Computed values

Task: estimate the r2SCAN result for ScZrGe₂ [Amm2, No. 38].
Answer: volume 18.9 Å^3/atom

Q: What does PBE give for RbNaGd₂O₄ [Cmcm, No. 63]?
A: The volume is 16.8 Å^3/atom.

Task: estimate the PBE0 result for potassium cyanamide [C2/m, No. 12].
Answer: volume 18.2 Å^3/atom

Task: estimate the r2SCAN+U result for Al3MoO6 [R32].
Answer: volume 9.3 Å^3/atom

Q: What does r2SCAN+rVV10 give for CeTh₂H₆ [I4/mmm, No. 139]?
A: The volume is 13.7 Å^3/atom.

Task: estimate the r2SCAN result for Mn₂TiNbO₆ [R3, No. 146].
Answer: volume 11.1 Å^3/atom

Measurements on LiPt3B (P-62m) find a volume of 13.63 Å³/atom (diffraction).
Task: estimate the PBE result for LiPt3B [P-62m].
Answer: volume 14.1 Å^3/atom

Task: estimate the PBE result for cesium telluride [I4₁/amd, No. 141].
Answer: volume 85.4 Å^3/atom